Simulation summary

| formula | symmetry | system | theory | atomic volume [Å^3/atom] | observed |
|---|---|---|---|---|---|
| monoclinic ZrSi2 | #11 | - | r2SCAN+SOC | 16.7 | ZrSi2 (Cmcm): volume = 16.79 Å³/atom (diffraction) |
| Se5S3 | P1 | at 8 GPa | r2SCAN+D3(BJ) | 21.1 | - |
| tetragonal Sr2BeN2 | #139 | - | GGA-PBEsol | 16.9 | - |
| orthorhombic TaVCo6 | #65 | - | SevenNet-0 (machine-learned potential) | 11.5 | - |
| PbHg2ZnS4 | Pmm2 | - | optB88-vdW | 27.0 | - |
| CdAl4P4Se | R3m | - | r2SCAN+D4 | 21.6 | - |
| orthorhombic Zn3HgS3Te | #25 | - | r2SCAN+SOC | 23.0 | - |
| MgAuIn | F-43m | - | GGA-PBEsol | 22.1 | - |